First-principles data

N3 Si1 Sr3 [R3̄]
functional: PBEsol
remark: doubtful: the gap is so narrow that the bands may be inverted
direction-averaged hole mass mh (harmonic mean): 0.576 m0

post-perovskite MgGeO3 [Cmcm], Mo substituting for Mg, 1 in 6
functional: r2SCAN
unit-cell edge length a: 2.836 Å
unit cell dimension b: 9.548 Å
lattice constant c: 7.013 Å
average distance from the impurity site to the 8 nearest atoms: 2.325 Å
relative change in mean atomic volume: 4.406 %

barium strontium chromium oxide (BaSrCrO₄) [P2₁/m], (100) surface, film 11.1 angstroms in thickness
functional: PBEsol
VBM depth below vacuum: 2.75 eV

ordered In₀.₇₅Al₀.₂₅As₀.₅Sb₀.₅ [Fmm2]
functional: r2SCAN
unit-cell edge length a: 8.783 Å
unit cell dimension b: 8.829 Å
lattice constant c: 12.45 Å

barium cobalt oxide (BaCoO₂) [P3₁21]
functional: HSE06
volume per atom: 16.8 Å³/atom
experiment: volume = 16.62 Å³/atom (diffraction)

intermetallic Pd₃Au₃In₂ [Pmmm]
functional: PBEsol
density of states within about 0.4 eV of the Fermi energy: 0.324 states/eV per atom

Zr3Fe [P4/mmm], (110) surface, 6.8 Å film
functional: HSE06
remark: doubtful: it includes the strain energy of another functional's geometry
specific surface energy: 1.55 J m⁻²

titanium vanadium carbide (TiVC₂) [P6₃/mmc], (112̄0) surface, film 4.5 angstroms in thickness
functional: PBEsol
specific surface energy: 3.47 J m⁻²

ordered LaPtSi₁.₅Ge₀.₅ [Amm2]
functional: r2SCAN
formation energy per atom: -1.11 eV/atom

intermetallic Nb₂Mn₃Rh [P6₃/mmc]
functional: HSE12s
remark: doubtful: it relaxed to a cell whose proportions differ from the given one's by over 8%
density of states within about 0.4 eV of the Fermi energy: 0.565 states/eV per atom

NaICl2 [P63/mmc]
functional: r2SCAN
unit-cell edge length a: 4.361 Å
lattice constant c: 15.59 Å

titanium niobium germanide (TiNb₄Ge₃) [I4/mcm], (101) surface, film 11.2 angstroms in thickness
functional: r2SCAN+SOC
density of states within about 0.2 eV of the Fermi energy: 0.624 states/eV per atom

lanthanum zinc silicide (La₂ZnSi) [P2₁/m]
functional: OFR2
remark: doubtful: it includes the strain energy of another functional's geometry
formation energy per atom: -0.56 eV/atom

As2 In7 Sb5 [C2/m]
functional: r2SCAN+rVV10
density of states within about 0.4 eV of the Fermi energy: 0.512 states/eV per atom

TbCu4In [F-43m], Pd substituting for Cu, 1 in 16
functional: SevenNet-l3i5 (machine-learned potential)
energy of substitution: -0.96 eV

cesium sodium yttrium chloride (Cs₂NaYCl₆) [Fm3̄m], neutral hydrogen in an interstitial position, 30-atom supercell, elemental reference states
functional: HSE06
remark: doubtful: it includes the strain energy of another functional's geometry
ΔEf: 2.51 eV

(112̄0) intermetallic PtPdNi₂ surface [R3̄m], film 8.0 angstroms in thickness
functional: r2SCAN
specific surface energy: 2.06 J m⁻²

(100) intermetallic NiCu₂Al surface [I4̄m2], film 3.6 angstroms in thickness
functional: r2SCAN
specific surface energy: 1.90 J m⁻²

yttrium gallium silicide (Y₂GaSi₂) [Immm], (100) surface, film 6.0 angstroms in thickness
functional: PBEsol
calculated electronic band gap: 0.00 eV

rubidium sodium phosphide (Rb₂NaP) [P6₃/mmc]
functional: r2SCAN
calculated widest gap in the density of states around EF: 0.653 eV
calculated E_LUMO − E_HOMO: 0.653 eV

LiNbO3-type MgTiO3 [R3c], Sr substituting for Ti, 1 in 8
functional: AM05
remark: doubtful: it includes the strain energy of another functional's geometry
energy of substitution: 7.11 eV

(100) intermetallic Rh₂Pt surface [I4/mmm], film 5.4 angstroms in thickness
functional: HSE06
work function Φ: 4.98 eV

hcp Ag [P6₃/mmc], substitutional niobium impurity, 2.78% Nb doping
functional: r2SCAN+rVV10
density of states within about 0.4 eV of the Fermi energy: 0.365 states/eV per atom

F4 Ge1 Mg1 [P1]
functional: HSEsol
calculated Eg (direct): 5.751 eV

(101) intermetallic Mg₅Zn₄Al₄ surface [I4/m], film 7.6 angstroms in thickness
functional: PBEsol
specific surface energy: 0.94 J m⁻²

Mg4YPt5 [P4/mmm]
functional: r2SCAN+SOC
remark: doubtful: it includes the strain energy of another functional's geometry
formation energy per atom: -0.90 eV/atom

Hf2TaNbGe2 [Immm], (001) surface, 7.3 Å film
functional: rev-vdW-DF2
work function Φ: 3.57 eV

yttrium silver tin telluride (YAgSnTe₃) [P2₁/m]
functional: HSE06
calculated Eg (direct): 1.616 eV

Sr2CuO2Br [R-3m], I substituting for Br, 1 in 4
functional: PET-OMat-S (machine-learned potential)
energy of substitution: 0.85 eV

gold silver aluminum telluride (Au₂AgAlTe₄) [I4̄2m], neutral gold on the tellurium site, 32 atoms per supercell
functional: r2SCAN+D4+SOC
density of states within about 0.4 eV of the Fermi energy: 0.505 states/eV per atom

calcium iron nickel arsenide (CaFeNiAs₂) [I4̄m2], (100) surface, film 6.0 angstroms in thickness
functional: r2SCAN
remark: not the ground state
total magnetic moment per atom: 0.58 μB/atom

intermetallic MgPdGa [I4mm]
functional: r2SCAN
density of states within about 0.2 eV of the Fermi energy: 0.270 states/eV per atom
⟨vF⟩: 8.940 10⁵ m/s